Compound, Symmetry, System, Theory, Remark, Result, experimental value
Hg3Se2, R-3m, -, r2SCAN+rVV10, -, total magnetic moment per atom 0.00 μB/atom, -
Li6Ni3Fe5CrO15, P-1, -, HSE06, -, heat of formation -1.86 eV atom⁻¹, -
diarsenic tritelluride, R3c, -, HSE06, -, theoretical electronic band gap 1.58 eV, "As2Te3 (amorphous): optical gap = 0.83 eV (298 K, from (αħω)^1/2 extrapolation)"
cubic perovskite calcium titanium trioxide, -, -, r2SCANh, -, atomic volume 11.3 Å³ per atom, CaTiO3 (Pnma): volume = 11.18 Å³/atom (diffraction)
Sr2Al2SiO7, P-421m, (201) surface, r2SCAN, -, ionization potential 6.02 eV, -
Zn2Be2Se3S, C2, -, r2SCAN, -, total magnetic moment per atom 0.00 μB/atom, -
FeCoAl4, P4/mmm, -, r2SCAN, -, heat of formation -0.06 eV atom⁻¹, -
NbCoGe, P4/nmm, -, PBEsol, -, G 98 GPa; Young's modulus E 255 GPa, -
gamma-P3N5, Imm2, no spin, r2SCAN+rVV10, -, density 3.66 g/cm3; cohesive energy E_c 4.74 eV atom⁻¹, "P3N5 (γ, Imm2): density = 3.65 g/cm³"
Mo2Si2O7, P21/c, "double counting: following, bands: r2scan, kelvin: 600", r2SCAN+DMFT at 600 K, -, "minimum of the magnetic-ion character at the VBM and at the CBM (DMFT, 0 if gapless or if the gap is set by a wide band) 85 %", -
W2Si, I4/mcm, -, r2SCAN, -, bulk modulus K 299 GPa, -
CrRu2Rh2, Cmcm, -, "PBEsol+DMFT at 600 K with a fixed double counting, paramagnetic", -, band gap of the paramagnetic state from DMFT 0.0 eV; DMFT mass enhancement 1.46; coefficient of the T-linear electronic heat capacity per formula unit in DMFT 17.2 mJ/(mol K²); DMFT local moment μ_loc (instantaneous) 2.39 Bohr magnetons; DMFT persistent local moment 0.92 Bohr magnetons, -
FeAl, P4/mmm, (110) surface, r2SCAN, -, vacuum work function 4.58 eV, -
Ni12Be5AlSi6, P3, "(11-20) surface, without spin polarization", r2SCAN, -, E_surf 2.29 J m⁻², -
AuTaSbS5, P-1, -, r2SCAN+rVV10, -, heat of formation -0.53 eV atom⁻¹, -
Sr8Ti5Re3O24, P-1, -, "r2SCAN+U, by a search for non-collinear orders", -, net magnetisation with non-collinear spins allowed 0.82 μB per formula unit, -
Li4MnTe3, P-3m1, -, HSE06, -, theoretical electronic band gap 2.51 eV, -
Hf2Se3, Cc, -, r2SCAN, -, atomic volume 22.6 Å³ per atom, -
Sn2GeO4, P42/mbc, -, r2SCAN+rVV10, -, total magnetic moment per atom 0.00 μB/atom, -
Fe3Ge, Pm-3m, -, r2SCAN+rVV10, -, density 8.20 g/cm3; energy above the lowest-energy combination of other phases -21 meV/atom; cohesive energy E_c 4.80 eV atom⁻¹; total density of states (TDOS) at E_F 0.35 per eV per atom, -
Ag2TiNbS4, P63/mmc, -, r2SCAN+rVV10, -, heat of formation -1.00 eV atom⁻¹, -
Cu2CoSe3, Cm, -, r2SCAN+rVV10, the magnetic order is undecided, total magnetic moment per atom 0.00 μB/atom, -
Ba4Tc3O12, R-3m, -, PBEsol, -, atomic volume 13.2 Å³ per atom, -
Zn2ZrO4, P4122, -, r2SCAN, -, atomic volume 11.8 Å³ per atom, -